Computed values

Na4BaSb2 (R-3m) by DD-RSH-CAM → calculated smallest direct gap 1.296 eV
FrCsAt2 (P4/mmm) by DFT (PBEsol) → volume 50.1 Å³/atom
Ca6Se3O2 (C2/m) by DFT-LDA → lowest optical phonon at the zone centre (negative if imaginary) 86.41 cm⁻¹
TaVRu2 (P4/mmm), on the lattice of ZrVRu2 by hybrid DFT (HSE06) → calculated band gap 0.00 eV
Si3Te4 (R-3m) by DFT-LDA (remark: doubtful) → density of states within about 0.2 eV of the Fermi level 0.496 states/eV per atom
Zn2In (Pmmn) by DFT (PBEsol) → volume 18.6 Å³/atom
Pt2Zn2Si (P-3m1) by DFT (PBEsol) (remark: without LO-TO splitting) → highest zone-center phonon 332 cm-1
Ag2InBS4 (I-4), +3% biaxial strain in the (001) plane by r2SCAN+D3(BJ) → volume 20.2 Å³/atom
Rb2NaLiZn2O4 (Cm) by DFT (PBEsol) (remark: doubtful) → hole mass (harmonic mean over directions) 1.250 m_e
RuPdP (F-43m) by SevenNet-l3i5 (machine-learned potential) → longitudinal speed of sound in a polycrystal 5.803 km/s, transverse speed of sound in a polycrystal 2.203 km/s, elastic Debye temperature 302.9 K
Ni3Ge (P63/mmc), -2.4% uniaxial strain along [1-100] by r2SCAN+rVV10 → density of states within about 0.2 eV of the Fermi level 0.681 states/eV per atom, energy relative to the unstrained cell 5.258 meV/atom, uniaxial stress, positive in tension -6.401 GPa
hcp Al by hybrid DFT (HSE06) → volume 16.5 Å³/atom [lab value: Al (Fm-3m): volume 16.41 Å³/atom (diffraction)]
CoSn2 (I4/mcm) by DFT (r2SCAN) → lowest optical phonon at the zone centre (negative if imaginary) 98.90 cm⁻¹
Na3InI2Cl4 (P-1), +3% biaxial strain in the (001) plane by DFT (r2SCAN) → volume 30.6 Å³/atom
Li2HgSiS3Te (Cm) by DFT (r2SCAN) → electron effective mass 0.23 m_e
ClF (P21/c), at 6 GPa by HSE06+D3 → longest distance from Cl to its first shell of neighbours 1.626 Å, change in volume -28.43 %